First-principles data

orthorhombic antiperovskite Sr3SiO, (001)-plane biaxial strain: +1.2% by HSE06 hybrid DFT => calculated band gap 0.86 eV; vs experiment: unstrained Sr3SiO (Pnma): band gap 0.84 eV (powder, diffuse reflectance)
PbS (Amm2), (001)-plane biaxial strain: +1.5% by HSE06 hybrid DFT => calculated smallest valence-to-conduction band gap at the same k-point 1.232 eV, energy relative to the unstrained structure 0.743 meV/atom, average in-plane stress (tensile positive) 0.346 GPa; vs experiment: unstrained PbS (rocksalt, Fm-3m): smallest direct gap 0.41 eV (300 K)
KCuF6 (R-3) by HSE06 hybrid DFT => K0 13 GPa
TiRuCoAl (Pmmm) by DFT-LDA => DOS within ~0.2 eV of EF 0.165 states/eV per atom, mean magnitude of the group velocity on the Fermi surface 3.303 10⁵ m/s, modulus of rigidity (Hill average) 122.1 GPa, E_VRH 311.1 GPa, ν_VRH 0.274, longitudinal wave speed cL in a polycrystal 7.082 km/s